DFT results

Calculations on orthorhombic lithium chromium titanium oxide in Imma with LDA yield a calculated electronic band gap of 0.87 eV.
Calculations on wurtzite CdTe in P63mc with r2SCAN0 yield a calculated electronic band gap of 2.62 eV. In the lab, CdTe (wurtzite, P63mc) shows a band gap of 1.53 eV (nanostructure, micro-photoluminescence).
With LDA, we obtain for cubic disilver oxide (remark: doubtful: so small a gap may close between the k-points) a calculated electronic band gap of 0.06 eV. As measured, it has a band gap of 1.46 eV (p-type).
Calculations on hexagonal rhenium diboride in P6₃/mmc with PBE yield a calculated electronic band gap of 0.00 eV.